Computed values

At the DFT (PBEsol) level, B2NSb (space group #160) shows a volume per atom of 11.8 Å³/atom. At the SevenNet-0 (machine-learned potential) level, Ta2CN (space group P-6m2) (+2.4% uniaxial strain along [0001]) shows a strain energy Es of 9.862 meV per atom and a longitudinal stress in uniaxial tension (+) or compression (−) of 11.40 GPa. According to HSE06@PBE, Ca2SeSO6 (space group Pmn21) has a theoretical lowest direct band-gap energy E_dir of 5.954 eV. At the DFT (PBEsol) level, Co3NiAl4 (space group #146) shows a theoretical energy band gap of 0.00 eV. According to DFT-LDA, Cu3Zn2S5 (space group #139) has a volume per atom of 14.4 Å³/atom. According to MACE-MPA-0+D3(BJ) (machine-learned potential), In2Ga2Se3Te (space group #156) (remark: without LO-TO splitting) has a highest optical phonon frequency at Γ of 268 1/cm. At the PBE+D3(BJ) level, W4S3Se5 (space group Pm) shows a harmonic mean of the directional hole effective masses of 0.745 mₑ. At the DFT-LDA level, a 2D sheet of AsSbSTe2 (biaxially strained in plane by +0.8%) shows a strain energy Es of 1.059 meV per atom and a mean in-plane stress (σxx + σyy)/2 (negative in compression) of 0.812 N/m. At the AM05 level, GaP (space group R-3m) shows a volume per atom of 20.7 Å³/atom. In the lab, GaP (F-43m) shows a volume of 20.24 Å³/atom (diffraction). At the LDA+U level, FeOCl (space group #13) (uniaxial ε_[100] = -1.5%, ε⊥ = 0) (remark: doubtful: it includes the strain energy of another functional's geometry) shows a strain energy Es of -7.117 meV per atom. According to optB86b-vdW, HfVTi2O8 (space group #35) ((100)-plane biaxial strain: +1%) has a total magnetic moment per atom of 0.08 μB per atom. According to PET-MAD-S 1.6 (machine-learned potential), TlBiSeTe (space group R3m) (-3% biaxial strain in the (0001) plane) has a volume per atom of 32.2 Å³/atom.